First-principles data

Formula, Symmetry, Case, experimental value, Method, Remark, Result
trigonal CaMgN₂H₂, #156, -, -, DFT (r2SCAN), without LO-TO splitting, highest-frequency Γ mode without LO–TO splitting 3423 cm⁻¹
tetragonal SrSiP₂, #140, -, -, HSE06+D3, -, total magnetic moment per atom 0.0 μB/atom
cubic PdGaGe, #216, -, -, anisotropic Eliashberg theory in r²SCAN, -, "T_c (anisotropic Eliashberg, r2SCAN) 3.0 K"
tetragonal Zn₂GeSe₄, #121, -, -, hybrid DFT (HSE06), -, theoretical VBM–CBM gap 2.5 eV
zinc-blende ZnS, F-43m, -, -, DFT (r2SCAN), -, total magnetic moment per atom 0.0 μB/atom
LiSr2CuN2, Pmmm, -, -, r²SCAN+rVV10, -, total magnetic moment per atom 0.0 μB/atom
orthorhombic KNa₂BO₃, #59, -, -, DFT (r2SCAN), -, ΔE_f -2.1 eV/atom
tetragonal CuSe (copper monoselenide), #129, "wavelength: 633, thickness: 10", -, "r²SCAN, for the best-conducting or the mean polarisation", -, energy of the lowest-lying plasmon mode for the most conducting or the mean polarization 2.18 eV
monoclinic Cu₂CdGa₂Te₅, #5, -, -, DFT (r2SCAN), -, crystal density 5.87 g/cm3; E_hull (compound itself excluded from the hull) 18 meV/atom; cohesive energy of the solid 2.96 eV/atom
CuC4N3, Cc, -, -, DFT (r2SCAN), -, static k value 3
HfMo8Ga, P-1, no spin, -, DFT (r2SCAN), -, ΔE_f 0.0 eV/atom
tetragonal HfTi₂Os₃, #123, -, -, DFT (r2SCAN), -, crystal density 15.13 g/cm3; E_hull (compound itself excluded from the hull) 29 meV/atom; cohesive energy of the solid 7.45 eV/atom; total density of states (TDOS) at E_F 0.14 per eV per atom
orthorhombic AuTiTe₅, #63, -, -, r²SCAN+rVV10, -, crystal density 6.87 g/cm3; E_hull (compound itself excluded from the hull) 27 meV/atom; cohesive energy of the solid 3.40 eV/atom; total density of states (TDOS) at E_F 0.18 per eV per atom
monoclinic Ti₄Nb₂O₁₃, #15, -, -, DFT (r2SCAN), -, total magnetic moment per atom 0.0 μB/atom
pyrochlore lutetium titanate, -, -, -, DFT (r2SCAN), -, total magnetic moment per atom 0.0 μB/atom
monoclinic KGaCr₂O₈, #12, -, -, G0W0 with spin-orbit coupling, -, theoretical VBM–CBM gap 4.6 eV
tetragonal Tl₂ReNCl₄, #99, -, -, rev-vdW-DF2, -, crystal density 5.83 g/cm3; E_hull (compound itself excluded from the hull) 78 meV/atom
tetragonal MgGa₂Te₄, #121, -, -, DD-RSH-CAM with spin-orbit coupling, -, theoretical E_g^dir − E_g (DD-RSH-CAM) 0.00 eV
Ba2Rh3Pd, R-3m, "wavelength: 633, thickness: 10", -, "PBEsol, for the best-conducting or the mean polarisation", -, energy of the lowest-lying plasmon mode for the most conducting or the mean polarization 9.03 eV
orthorhombic NbRhSb, #62, -, -, DFT (r2SCAN), -, average volume per atom 18 Å^3/atom
GaTeCl, Pca21, -, -, r²SCAN+D4, -, theoretical VBM–CBM gap 2.8 eV
SrMg2Pd3, P6/mmm, -, -, DFT (r2SCAN), -, ΔE_f -0.6 eV/atom
rhombohedral Sn₃AsBr₃, #160, -, -, hybrid DFT (HSE06), -, theoretical VBM–CBM gap 1.0 eV
tetragonal LaBiO₂Cl₂, #129, -, -, hybrid DFT (HSE06), -, theoretical direct band gap 3.37 eV
tetragonal ThNiC, #131, -, -, DFT (r2SCAN), -, crystal density 10.05 g/cm3; cohesive energy of the solid 6.46 eV/atom; total density of states (TDOS) at E_F 0.679 per eV per atom
monoclinic AgAlCl₄ (silver tetrachloroaluminate), #7, -, -, HISS, -, theoretical E_g (HISS) 5.84 eV; theoretical excess of the smallest direct bandgap over the fundamental bandgap at the HISS level 0.02 eV
orthorhombic LuAuAl, #62, -, -, DFT (r2SCAN), -, total magnetic moment per atom 0.0 μB/atom
sapphire (aluminum oxide), -, -, -, "a calculation of effective masses (r²SCAN on HSE06's structure, without spin-orbit coupling)", -, "average hole effective mass 3.39 m_0; electron DOS mass 0.40 m_0; lightest principal electron mass 0.39 m_0; heaviest principal electron mass 0.42 m_0; energy of the next band above the CBM at the same k-point, relative to the CBM 2.98 eV; hole DOS mass 5.68 m_0"
rhombohedral BiSbSeS₂, #160, -, -, hybrid DFT (HSE06), -, theoretical direct band gap 1.12 eV
rocksalt boron nitride, -, -, "BN (hexagonal layered (hBN), P63/mmc): size of the birefringence 0.9 (single crystal, at 250 nm, optically negative, imaging spectroscopic ellipsometry); BN (phase not stated): refractive index 2.117 (at 589 nm, cation coordination 4, mean if anisotropic)", "r²SCAN, of the electrons alone, at long wavelengths", -, optical refractive index 2.837; double refraction 0.000
AuScGeTe3, R3m, -, -, derived from perturbation theory for the dielectric response (r²SCAN), -, greatest of the three principal refractive indices 5.07; ⟨Z*⟩(Ge) 4.76 e
monoclinic Rb₂MnVBr₆, #14, -, -, r²SCAN+U+rVV10, -, ΔE_f -1.5 eV/atom